crystal	symmetry	case	functional	result	experiment
Rb2PdN2O4Cl2	Cmce	-	HSE06 hybrid DFT	a 15.24 angstrom; b 7.799 angstrom; c-axis lattice parameter 7.994 angstrom; theoretical density 3.079 g/cm³; nearest-neighbor distance averaged over all atoms 1.835 angstrom; minimum interatomic distance 1.226 angstrom	a = 15.123, b = 7.75, c = 7.776 Å (diffraction, on the paper's own axes)
Ba3Ti2MnO9	P-3m1	neutral O self-interstitial, 45-atom cell	DFT (PBEsol)	net spin magnetic moment per cell 9 μ_B; maximum local spin moment 2.426 μ_B	-
MgPb2S3	Immm	(100) surface, 7.9 Å film	HSE06 hybrid DFT	E_vac − E_CBM 2.75 eV	-
Sc5RhGa4	P4/mmm	(110) slab, 7.0 Å film	DFT (PBEsol)	specific surface energy 1.45 J/m^2	-